DFT results

When the (110) surface of LaNiGe2 [Pnma] (9.0 Å film) is calculated with hybrid DFT (HSE06), the calculated electronic band gap is 0.00 eV.
When the Rb2NaLaF6 (1 0 0) surface [I4/m] (9.5 Å film) is calculated with DFT (r2SCAN), the valence band maximum below the vacuum level is 6.68 eV.
We ran r2SCAN+SOC on Sb substituting for W in WAl12 [Im-3] (1 in 4) and found that its N(E) within ~0.4 eV of E$_F$ is 0.310 states/eV per atom.
When As replacing S (As$_{\mathrm{S}}$) (next to 3 W) in W$_3$VS$_6$Se$_2$ [Imm2] (1 in 12) is calculated with rVV10, the N(E) within ~0.4 eV of E$_F$ is 0.512 states/eV per atom.
When antiperovskite Sc$_3$InN is calculated with DFT-PBEsol, the N(E) within ~0.4 eV of E$_F$ is 0.455 states/eV per atom.
When Rb$_2$CaZn$_2$S$_4$ [C2/m] is calculated with mBEEF, the calculated smallest valence-to-conduction band gap at the same k-point is 3.203 eV.
When Cd substituting for Ga (8-fold site) in SrLaGa2 [P-1] (1 in 16) is calculated with hybrid DFT (HSE06), the energy of substitution is 0.70 eV.
When a (100)-oriented YZrBi surface [I4/mmm] (4.3 Å film) is calculated with hybrid DFT (HSE06), the N(E) within ~0.2 eV of E$_F$ is 1.024 states/eV per atom.
When Se substituting for N (site 3 of 5) in Hf3Nb4C2N5 [P1] (1 in 10) is calculated with SevenNet-0 (machine-learned potential), the energy of substitution is 3.61 eV.
We ran hybrid DFT (HSE06) on a (001)-oriented film of CeTeCl (about 8 Å thick, with O for the outermost Te) and found that its max. atomic spin moment m$_s$ is 0.998 μB.
We ran HSEsol on a (001) film of TaNb11 (about 15 Å thick, with Cr for the outermost Nb) and found that its N(E) within ~0.2 eV of E$_F$ is 0.874 states/eV per atom, its spin polarization ratio near the Fermi energy is 6.31 % and its max. atomic spin moment m$_s$ is 3.441 μB.
When Ta4VN5 [P-6m2] is calculated with hybrid DFT (HSE06), the N(E) within ~0.4 eV of E$_F$ is 0.039 states/eV per atom.
When rock-salt PuBi is calculated with MS-PBEl (remark: not the ground state), the N(E) within ~0.2 eV of E$_F$ is 3.604 states/eV per atom, the average electron speed at the Fermi level is 0.816 10⁵ m/s, the spin polarization ratio near the Fermi energy is 94.72 % and the max. atomic spin moment m$_s$ is 5.105 μB. In the lab, it shows an ordered moment of 0.5 μB (for Pu).
We ran vdW-DF-cx on a (101)-oriented TiVGe surface [P4/nmm] (9.5 Å film) and found that its N(E) within ~0.2 eV of E$_F$ is 0.977 states/eV per atom.
We ran hybrid DFT (HSE06) on a neutral vacancy on the Se sublattice (V$_{\mathrm{Se}}$) (site 3 of 7) in a sheet of Hf$_2$Ti$_2$Se$_7$Te (36-atom cell) and found that its workfunction is 4.99 eV.
When a (100)-oriented CaPt$_2$AlSi surface [P4/nmm] (8.3 Å film) is calculated with N12, the workfunction is 3.66 eV.